First-principles data

Task: estimate the GGA-PBEsol result for LaCo2As2 (I4/mmm).
Answer: total magnetic moment per atom 0.33 Bohr magnetons per atom
As measured, LaCo2As2 (I4/mmm) has a saturation moment per atom of 0.2 μB (single crystal, 2 K, magnetization against field).

Task: estimate the GGA-PBEsol result for Sr2HfRuO6 (I4/m) (-1% (001) biaxial strain).
Answer: total magnetic moment per atom 0.20 Bohr magnetons per atom